MS-PBEl gives AgCa2AlTe4 in I-42m a computed minimum vertical band gap of 2.142 eV. MACE-MPA-0 (machine-learned potential) gives Cs2Mg2KTlTe4 in No. 8 a V/N of 43.6 Å3/atom. r²SCAN gives PdNiIn2Bi in No. 156 (+2.25% biaxial strain in the (10-10) plane, other dimensions held) a computed band gap E_g of 0.00 eV. GGA-PBEsol gives Sr2AlNbO6 in Fm-3m (+2.4% uniaxial strain along [111]) a strain energy E_s of 5.953 meV/atom and a stress along the uniaxial loading direction (positive for tension) of 6.735 GPa. PET-OMat-S (machine-learned potential) gives Ba4Mg4AlGa3 in No. 107 (-1.5% uniaxial strain along [110]) a V/N of 31.2 Å3/atom. MACE-MPA-0 (machine-learned potential) gives KBa2BiO5 in No. 71 (-0.5% biaxial strain in the (010) plane) a V/N of 19.7 Å3/atom. MACE-MPA-0 (machine-learned potential) predicts that O3-LiCrO2 (remark: not the ground state) has a V/N of 9.3 Å3/atom. As measured, it has a volume of 8.76 Å³/atom (diffraction). TASK gives ordered Si0.5Sn0.5 in No. 156 a photon energy at which the absorption coefficient reaches 10 μm⁻¹ of 2.253 eV, a R at 589 nm of 38.26 %, a RI at 589 nm of 4.218, an extinction coefficient κ (λ = 589 nm) of 0.314, a RI at 193 nm of 0.977 and an extinction coefficient κ (λ = 193 nm) of 2.599. HSE predicts that Ba2SrCu3As3 in No. 155 (R32 order with 42% unlike pairs) (remark: doubtful: it includes the strain energy of another functional's geometry) has a formation energy per atom of -0.91 eV atom⁻¹. MACE-MPA-0 (machine-learned potential) gives CrRu2Ir6 in No. 12 a formation energy per atom of -0.07 eV atom⁻¹. HSE predicts that Ti2Sn in No. 194 has a VRH shear modulus G of 73.47 GPa, an E_Hill of 185.2 GPa, a C11 of 240.8 GPa, a C12 of 105.7 GPa, a C13 of 47.19 GPa and a C33 of 279.7 GPa. rSCAN predicts that SnPt2S2Se4 in No. 156 has an electronic DOS in a window of about ±0.2 eV centered on the Fermi energy of 0.086 states/eV per atom. GGA-PBEsol gives CuFeBr2I2 in No. 1 (+1% biaxial strain in the (001) plane) a net magnetization of 0.00 Bohr magnetons per atom. r²SCAN gives TiPdZn6 in C2/m (on the lattice of TiPdAu6) a mean nearest-neighbour distance of 2.762 Å and an average of the 12 shortest interatomic distances from the Zn site of 2.891 Å. MEAM (force field) gives CrNi3 in No. 194 (remark: not the ground state) a lowest zone-center optical phonon frequency (negative if imaginary) of 136.5 cm^-1. DFT-LDA gives MnCoSn2 in No. 191 (spins 120° order) a net magnetization of 0.00 Bohr magnetons per atom.